At the MACE-MPA-0 (machine-learned potential) level, Ti2CuAl (Cmmm) shows a B0 of 116 GPa.
At the PBE level, a (11-20) slab of CdZnTe2 (P3m1) (slab thickness = 9.0 Å) shows a valence band maximum below the vacuum level of 5.40 eV.
At the LAK level, the point defect Fe_{Zr} in cubic perovskite barium zirconate (doped with 25% iron) shows a total spin moment per cell of 4 μ_B and a largest local spin magnetic moment μ_spin of 3.719 μ_B.
At the PET-MAD-S 1.6 (machine-learned potential) level, a (100) slab of Ba3Ge2 (P43212) (slab thickness = 6.2 Å) shows a surface energy γ of 0.46 J/m².
According to PET-OMat-S (machine-learned potential), AgCuBr2 (R3m) has a G_VRH of 6.88 GPa, an E_VRH of 19.32 GPa, an elastic stiffness c11 of 41.70 GPa, an elastic stiffness c12 of 25.62 GPa, an elastic stiffness c13 of 28.91 GPa and an elastic stiffness c33 of 60.54 GPa.
At the SevenNet-l3i5 (machine-learned potential) level, ilmenite-type sodium niobate (R-3) shows a mean atomic volume of 13.5 Å³/atom. In the lab, it shows a volume of 12.83 Å³/atom (diffraction).
According to TPSS, the point defect O_{i}^{0} in AlB2-type yttrium diboride (Y-rich case, periodic cell with 24 atoms) (remark: doubtful: it includes the strain energy of another functional's geometry) has a defect formation enthalpy ΔHf of -1.95 eV.
According to revPBE, YInSc4AlN7 (Imm2) (remark: doubtful: it includes the strain energy of another functional's geometry) has an enthalpy of mixing ΔH_mix from the Imm2 end members Y2Sc4AlN7 and In2Sc4AlN7 of 6.100 meV atom⁻¹.
According to PBEsol, B2NP (R3m) has a G_VRH of 186.9 GPa, an E_VRH of 437.8 GPa, an elastic stiffness c11 of 441.6 GPa, an elastic stiffness c12 of 96.22 GPa, an elastic stiffness c13 of 80.35 GPa and an elastic stiffness c33 of 616.3 GPa.
According to PBEsol, a (110) slab of FeIrAl2 (Fm-3m) (slab thickness = 6.2 Å) has a work function Φ of 4.85 eV.
According to rVV10, an atomically thin sheet of ScGe2SbS5 (P3m1) (1 ML) (remark: doubtful) has an EA of 5.71 eV.
At the LDA level, the point defect Se_{i}^{0} in cadmium chromium selenide spinel (supercell of 28 atoms) (remark: doubtful: the moment doesn't fit the electron count, so bands are partly filled on this k-mesh) shows a total spin moment per cell of 23.89 μ_B and a largest local spin magnetic moment μ_spin of 3.329 μ_B.